Crystal  Space group  Theory  Result  measured
Cs2SiF6  Fm-3m  r²SCAN+rVV10  V/N 18.7 Å³ per atom  volume 19.52 Å³/atom (diffraction)
hexagonal MnYO$_{3}$  P6$_{3}$cm, #185  r²SCAN  density ρ 5.16 g cm⁻³; cohesive energy E$_{c}$ 6.21 eV/atom  density 5.14 g/cm³ (hexagonal, single crystal)